BaAcAl6 [P4/nmm, #129] | DFT-r2SCAN | mass density 4.41 g/cm³ | energy above the convex hull of competing phases 36 meV per atom | E_coh per atom 3.70 eV/atom | DOS at E_F 0.31 per eV per atom
elpasolite-type Cs2AgInF6 | DFT-HSE06 | calculated bandgap 4.14 eV
LaNi2Cu3 [P6/mmm, #191], (11-21) facet, spin-paired calculation | DFT-r2SCAN | surface energy σ 1.52 J/m^2
KLa5In2N2 [Pmma, #51] | DFT-PBE | magnetization M 0.00 Bohr magnetons per atom
RhPt5Sn2 [I4mm, #107], (107) facet | DFT-r2SCAN | surface energy σ 1.70 J/m^2
KYb3Si5 [Cmcm, #63] | r²SCAN+rVV10 | E_f -0.52 eV/atom
Ru4SiP [Pmc21] | DFT-r2SCAN | cell volume per atom 13.2 Å³ per atom
LaCuGa3 [I4mm] | DFT-r2SCAN | magnetization M 0.00 Bohr magnetons per atom
Ba(OH)2·H2O [Pmc2_1, #26] | evGW0 from r²SCAN | smallest direct gap from eigenvalue self-consistent GW0 7.91 eV
LaZrSn [P4/nmm, #129] | DFT-PBE | site magnetic moment (max.) 0.14 μ_B | volume magnetization μ_0M 0.06 T | absolute DOS spin polarization at E_F 2 % | E(lowest non-FM order) − E(FM) 10 meV per magnetic atom
Li2ZnIn2O5 [Cm] | DFT-HSE06 | calculated bandgap 3.42 eV
PdPt4SnP [P4/mmm, #123], (001) facet | DFT-r2SCAN | vacuum work function 5.64 eV
PrMg2 [P4/nmm, #129] | DFT-r2SCAN | cell volume per atom 27.2 Å³ per atom; vs measured: PrMg2 (Fd-3m): volume = 27.33 Å³/atom (diffraction)
BaAcAl4 [P6/mmm, #191] | DFT-r2SCAN | E_f -0.37 eV/atom
LaScMg2 [Fm-3m, #225], ion: H, by: interstitial, directions: 3 | r²SCAN (on a learned potential's structures, which DFT didn't relax again where its forces were small, with any size correction from that potential's own relaxations) | hydrogen interstitial migration energy for three-dimensional diffusion 0.26 eV
Be3HCO3(OH) [P1, #1] | DFT-r2SCAN | calculated lowest direct bandgap 5.86 eV
AgSc4InS8 [F-43m, #216] | DFT-r2SCAN | cell volume per atom 22.1 Å³ per atom
Lu4YON4 [I4/m, #87], (100) facet | DFT-PBE | vacuum work function 2.06 eV
Eu2H3I [P-3m1, #164] | DFT-r2SCAN | E_f -1.00 eV/atom
CaSc2O4 [Fd-3m] | DFT-r2SCAN | cell volume per atom 13.3 Å³ per atom; vs measured: CaSc2O4 (Pnma): volume = 12.20 Å³/atom (diffraction)
PaTe [Pm-3m, #221] | r²SCAN+rVV10 | mass density 11.19 g/cm³ | energy above the convex hull of competing phases 36 meV per atom | E_coh per atom 5.48 eV/atom | DOS at E_F 0.98 per eV per atom
Pr3Cu4Ge4 [Immm], (011) surface | DFT-r2SCAN | r2SCAN molecular adsorption energy of H2 -0.17 eV
CaAuBi [P4/nmm, #129] | r²SCAN+rVV10 | mass density 9.28 g/cm³ | E_coh per atom 3.52 eV/atom | DOS at E_F 0.182 per eV per atom
NaZrAsCl [P4/mmm, #123] | r²SCAN+rVV10 | mass density 4.53 g/cm³ | energy above the convex hull of competing phases 368 meV per atom | E_coh per atom 4.25 eV/atom | DOS at E_F 0.29 per eV per atom
Y2MgSe4 [Fd-3m] | r²SCAN+rVV10 | E_f -1.98 eV/atom
TaOI2 [C2/m, #12] | DFT-r2SCAN | ε_elec from r2SCAN 6.47
fluorite-type lead dioxide, (331) facet | r²SCAN+rVV10 | surface energy σ 0.93 J/m^2
La2Ce2O7 [Fd-3m] | DFT-r2SCAN | E_f -3.69 eV/atom
strained Pd/Pt(111) (+0.5%) at T = 240 °C | PBE | E_exch with layer 2 (minimum) -0.05 eV | E_ads(CO) -1.81 eV | M–CO stretching frequency of atop CO 465 cm^-1 | ν_C–O (on-top CO) 2058 cm^-1
Ca3Cu4Ge4 [Immm], (100) surface | DFT-r2SCAN (remark: on the Ca side of (100), nearest to Ca and Cu) | ΔE‡_diss from NH3(g) (r²SCAN) 0.16 eV | dissociation barrier of adsorbed NH3 (r2SCAN) 1.04 eV | r2SCAN saddle-point energy for NH3 dissociation 0.16 eV | adsorption energy ΔE_ads of NH3 dissociated into neighboring fragments, calculated with r2SCAN -1.04 eV
sodium yttrium oxide [C2/c, #15], start: r²SCAN | G0W0 from r²SCAN | G0W0-corrected r2SCAN minimum direct band gap 6.82 eV | ΔE_g (direct minus fundamental, G0W0 from r²SCAN) 0.00 eV
Cs2CuHS2 [P2_1/m, #11] | r²SCAN+rVV10 | magnetization M 0.00 Bohr magnetons per atom